ScZrTaO₆ (space group P3̄1c) by DFT-PBEsol -> E_form -3.26 eV atom⁻¹
MgGeO₃ (space group R32) by DFT-PBEsol -> E_form -2.16 eV atom⁻¹ [observed: MgGeO3 (phase not stated): formation enthalpy = -1208.3 kJ/mol (298 K)]
Ni₇Au₂ (space group P3̄1m) by PBEsol+SOC -> magnetic moment per atom 0.43 μB per atom
ordered CuGa₀.₅Al₀.₅Se₂ (space group Aem2) by PET-OMAD-S (machine-learned potential) -> lowest ω_opt(Γ) (< 0 if imaginary) 37.43 1/cm
MnIrPt₆ (space group I4/mmm), +2.4% biaxial strain in the (001) plane, other dimensions held by DFT-r2SCAN (remark: doubtful) -> total energy per atom referenced to zero strain 28.66 meV atom⁻¹
ordered Ca₂Sn₀.₅Ge₀.₅Te₃ (space group C2/m) by SevenNet-l3i5 (machine-learned potential) -> average volume per atom 32.2 Å3/atom
W₄Cr₉ (space group R3̄m) by MACE-MPA-0 (machine-learned potential) -> E_form 0.08 eV atom⁻¹
In8As7Sb (space group P-4m2), +3.6% biaxial strain in the (001) plane by DFT-r2SCAN (remark: doubtful) -> total energy per atom referenced to zero strain 15.60 meV atom⁻¹
MnFe₂Ni₅ (space group Cmmm) by MACE-MPA-0 (machine-learned potential) -> average volume per atom 11.3 Å3/atom
NbW₂MoS₈ (space group Pmm2), +1.2% shear strain between [001] and [100] by TASK -> N(E) within ~0.4 eV of EF 0.245 states/eV per atom
cubic Sc₃In by MACE-MPA-0 (machine-learned potential) -> average volume per atom 23.5 Å3/atom [observed: Sc3In (P63/mmc): volume = 23.13 Å³/atom (diffraction)]
LaAuZnSb₂ (space group P3m1), on the lattice of LaAuZnAs2 by DFT-r2SCAN -> N(E) within ~0.2 eV of EF 0.081 states/eV per atom